{"formula": "TaWSe4", "sg": "P-6m2", "case": "neutral W vacancy (VW), calculated in a cell of 24 atoms", "xc": "DFT-r2SCAN", "mean density of states in a window of roughly ±0.4 eV centred on E_F [states/eV per atom]": 0.633}
{"formula": "CaMnSi", "sg": "P4/nmm", "case": "neutral Si-on-Mn antisite, 24-atom cell", "xc": "DFT-PBE", "mean density of states in a window of roughly ±0.4 eV centred on E_F [states/eV per atom]": 0.692, "spin polarization P close to the Fermi level [%]": -15.13, "total spin moment per cell [μB]": 13.93, "maximum atom-resolved spin moment [μB]": 2.198}
{"formula": "Al4N3P", "sg": "P3m1", "case": "C incorporated on the N sublattice (CN) (site 3 of 3), 16.7% C-doped", "xc": "PBE+D3(BJ)", "mean density of states in a window of roughly ±0.4 eV centred on E_F [states/eV per atom]": 0.105}
{"formula": "Hf3N2", "sg": "C2/m", "xc": "DFT-PBE", "mean density of states in a window of roughly ±0.4 eV centred on E_F [states/eV per atom]": 0.366}
{"formula": "Zr2InC MAX phase", "xc": "DFT-PBEsol", "mean density of states in a window of roughly ±0.4 eV centred on E_F [states/eV per atom]": 0.331}
{"formula": "rock-salt ZrN", "sg": "Fm-3m", "xc": "DFT-PBE", "mean density of states in a window of roughly ±0.4 eV centred on E_F [states/eV per atom]": 0.315}
{"formula": "BaFe2S3", "sg": "Cmcm", "xc": "DFT-PBE", "remark": "doubtful", "mean density of states in a window of roughly ±0.4 eV centred on E_F [states/eV per atom]": 0.657}
{"formula": "Sn2Si4C5Ge", "sg": "Cm", "xc": "RPBE", "mean density of states in a window of roughly ±0.4 eV centred on E_F [states/eV per atom]": 0.106}
{"formula": "Ga3Al3N3As2P", "sg": "P31m", "case": "Zn incorporated on the Ga sublattice (ZnGa) (3-fold site), site fraction 1/9", "xc": "r²SCAN+D4", "mean density of states in a window of roughly ±0.4 eV centred on E_F [states/eV per atom]": 0.123}
{"formula": "ordered Ge0.5SiSn0.5C", "sg": "P3m1", "case": "Ga incorporated on the Si sublattice (GaSi) (next to 4 Ge), 25% Ga-doped", "xc": "DFT-r2SCAN", "mean density of states in a window of roughly ±0.4 eV centred on E_F [states/eV per atom]": 0.126}
{"formula": "fcc cobalt metal", "xc": "SCAN", "mean density of states in a window of roughly ±0.4 eV centred on E_F [states/eV per atom]": 0.610, "spin polarization P close to the Fermi level [%]": -60.53, "maximum atom-resolved spin moment [μB]": 1.839, "expt.": "Co (cubic close-packed (fcc), nanocrystalline, Fm-3m): ordered moment 1.8 μB (film, 21.6 nm, for Co, 300 K, SQUID magnetometry)"}
{"formula": "MoAl12", "sg": "Im-3", "case": "neutral B interstitial defect (B_i), calculated in a cell of 26 atoms", "xc": "DFT (LDA)", "mean density of states in a window of roughly ±0.4 eV centred on E_F [states/eV per atom]": 0.293}
{"formula": "B2 AlIr", "sg": "Pm-3m", "case": "neutral Al-on-Ir antisite, 32-atom cell", "xc": "DFT-r2SCAN", "remark": "doubtful", "mean density of states in a window of roughly ±0.4 eV centred on E_F [states/eV per atom]": 0.225}
{"formula": "Zr2TiPtSi4", "sg": "Pm", "case": "neutral Pt on the Si site (PtSi) (next to 2 Pt, 3 Si, 1 Ti and 4 Zr), calculated in a cell of 32 atoms", "xc": "DFT-PBE", "remark": "doubtful: the average over energy may be far from the value at the Fermi level itself, and can even change the other way", "mean density of states in a window of roughly ±0.4 eV centred on E_F [states/eV per atom]": 0.586}
{"formula": "PtNi3GeSi", "sg": "P3m1", "case": "Pd incorporated on the Pt sublattice (PdPt) (10-fold site), 25% Pd-doped", "xc": "DFT-PBEsol", "mean density of states in a window of roughly ±0.4 eV centred on E_F [states/eV per atom]": 0.485}
{"formula": "δ′-dititanium nitride", "sg": "I4_1/amd", "xc": "DFT-PBE", "mean density of states in a window of roughly ±0.4 eV centred on E_F [states/eV per atom]": 0.496}
{"formula": "TaNb2MoAl12", "sg": "Pmmm", "case": "neutral Mo on the Nb site (MoNb), calculated in a cell of 32 atoms", "xc": "SCAN", "mean density of states in a window of roughly ±0.4 eV centred on E_F [states/eV per atom]": 0.331}
{"formula": "PdSeS", "sg": "Pca21", "xc": "DFT-PBE", "remark": "doubtful", "mean density of states in a window of roughly ±0.4 eV centred on E_F [states/eV per atom]": 0.150}
{"formula": "Zr6CN5", "sg": "P2/m", "case": "neutral Zr vacancy (VZr) (site 2 of 4), calculated in a cell of 24 atoms", "xc": "DFT (LDA)", "mean density of states in a window of roughly ±0.4 eV centred on E_F [states/eV per atom]": 0.241}
{"formula": "TiIrSi2", "sg": "Pmc2_1", "case": "neutral Ti vacancy (VTi), calculated in a cell of 32 atoms", "xc": "DFT-PBEsol", "mean density of states in a window of roughly ±0.4 eV centred on E_F [states/eV per atom]": 0.541}
{"formula": "HgIn", "sg": "R-3m", "case": "neutral Hg vacancy (VHg), calculated in a cell of 32 atoms", "xc": "LAK", "mean density of states in a window of roughly ±0.4 eV centred on E_F [states/eV per atom]": 0.422}
{"formula": "HfNi2Si2", "sg": "I4/mmm", "xc": "DFT-r2SCAN", "mean density of states in a window of roughly ±0.4 eV centred on E_F [states/eV per atom]": 0.502}
{"formula": "Mg3MnZn2O6", "sg": "P3m1", "case": "neutral Mg on the Zn site (MgZn) (site 2 of 2), calculated in a cell of 36 atoms", "xc": "DFT-PBEsol", "remark": "not the ground state", "mean density of states in a window of roughly ±0.4 eV centred on E_F [states/eV per atom]": 0.042, "spin polarization P close to the Fermi level [%]": 62.39, "total spin moment per cell [μB]": 14.9, "maximum atom-resolved spin moment [μB]": 3.824}
{"formula": "ordered Hf0.5Zr0.5STe", "sg": "Pm", "case": "neutral H interstitial defect (H_i), calculated in a cell of 24 atoms", "xc": "r²SCAN+D3(BJ)", "mean density of states in a window of roughly ±0.4 eV centred on E_F [states/eV per atom]": 0.246}
{"formula": "NaBaIn2GaP4", "sg": "P-42m", "xc": "DFT-PBE", "remark": "doubtful", "mean density of states in a window of roughly ±0.4 eV centred on E_F [states/eV per atom]": 0.098}
{"formula": "V2Si3C5", "sg": "P3m1", "case": "neutral C on the Si site (C_Si) (site 3 of 3), calculated in a cell of 40 atoms", "xc": "DFT (LDA)", "mean density of states in a window of roughly ±0.4 eV centred on E_F [states/eV per atom]": 0.411, "maximum atom-resolved spin moment [μB]": 0.000}
{"formula": "ZrB2 (zirconium boride)", "sg": "Cmmm", "xc": "DFT-PBEsol", "mean density of states in a window of roughly ±0.4 eV centred on E_F [states/eV per atom]": 0.098}
{"formula": "ordered Mg0.75Cd0.25Cu2", "sg": "P-4m2", "case": "neutral Mg vacancy (VMg) (next to 12 Cu and 4 Mg), calculated in a cell of 24 atoms", "xc": "DFT-PBEsol", "mean density of states in a window of roughly ±0.4 eV centred on E_F [states/eV per atom]": 0.356}
{"formula": "NbWO4", "sg": "P-6m2", "case": "Bi incorporated on the W sublattice (BiW), (0001)-oriented, in-plane biaxial strain of +1.5%, 1 of 4 sites doped", "xc": "PBE+D3(BJ)", "remark": "doubtful", "mean density of states in a window of roughly ±0.4 eV centred on E_F [states/eV per atom]": 0.467}
{"formula": "W2MoN3", "sg": "Amm2", "case": "biaxially strained by +1% in the (001) plane ({10-10} in parent hexagonal indices)", "xc": "TPSS", "mean density of states in a window of roughly ±0.4 eV centred on E_F [states/eV per atom]": 0.552}
{"formula": "Na4MnN2S", "sg": "P4/mmm", "case": "neutral Na vacancy (VNa) (10-fold site), calculated in a cell of 32 atoms", "xc": "DFT-PBEsol", "mean density of states in a window of roughly ±0.4 eV centred on E_F [states/eV per atom]": 0.426, "spin polarization P close to the Fermi level [%]": -0.36, "maximum atom-resolved spin moment [μB]": 0.100}
{"formula": "TiMo3N2", "sg": "Imm2", "xc": "DFT-PBE", "mean density of states in a window of roughly ±0.4 eV centred on E_F [states/eV per atom]": 0.473}